tetragonal AuCsCl$_{3}$ perovskite (I4/mmm)
functional: r2SCAN+rVV10
shear modulus: 9 GPa
E: 24 GPa

Zn2InPSe2 (Imm2)
functional: r2SCAN+rVV10
formation energy per atom: -0.7 eV per atom

Pd$_{3}$Mn (P6$_{3}$/mmc)
functional: r2SCAN
cell volume per atom: 15 Å^3/atom
experiment: Pd3Mn (I4/mmm): volume = 14.83 Å³/atom (diffraction)

Lu2Mg2BeHfTi2O12 (I41/acd)
functional: r2SCAN
cell volume per atom: 11 Å^3/atom